nickel zinc germanide NiZnGe2 [P-3m1] | PBEsol | elastic modulus C13: 54.12 GPa | elastic modulus C33: 196.5 GPa | elastic modulus C44: 43.13 GPa | Voigt-Reuss-Hill Poisson ratio ν_VRH: 0.322 | polycrystalline longitudinal elastic wave velocity vl: 4.631 km/s | polycrystalline transverse sound velocity: 2.375 km/s
BiSbSe3, two-dimensional crystal, +2% in-plane biaxial strain | HSE06 (remark: doubtful) | IP: 6.08 eV
K2Hg3Ge2S8 [C2] | PBE0@PBE | theoretical minimum direct band gap: 3.752 eV
indium gallium aluminum arsenide InGa2Al2As5 [Cm], +1% uniaxial deformation along [010] | PET-OMAD-S (machine-learned potential) | V/N: 23.9 Å3/atom
O8ReSnTe [P3m1] | PBE+D3(BJ) | average DOS within approximately ±0.4 eV of the Fermi level: 0.157 states/eV per atom
MnBr2 (manganese(II) bromide) [R-3m] | rev-vdW-DF2 (remark: not the ground state) | magnetization M: 1.67 μB per atom
Ge5Si7 [Cm] | GFN1-xTB (tight binding) (remark: doubtful: the gap is so narrow that the bands may be inverted) | electron effective mass m*: 0.28 m_0
α-tungsten carbide, (0001) in-plane biaxial strain of +1% | PET-OMat-S (machine-learned potential) (remark: without LO-TO splitting) | ω_max(Γ): 601 cm-1
Mo4S3Te5 [Pm], +3% biaxial strain in the (001) plane | LDA | average DOS within approximately ±0.4 eV of the Fermi level: 0.408 states/eV per atom
CNRuW [Pmn2_1] | r2SCAN (remark: doubtful: it includes the strain energy of another functional's geometry) | E_f: 0.07 eV/atom
bcc tin | MACE-MPA-0 (machine-learned potential) | V/N: 27.3 Å3/atom; vs lab value: Sn (I41/amd): volume = 27.05 Å³/atom (diffraction)
ClCsI2Sn [Pmmm] | LDA | directionally averaged hole effective mass (harmonic mean): 0.384 m_0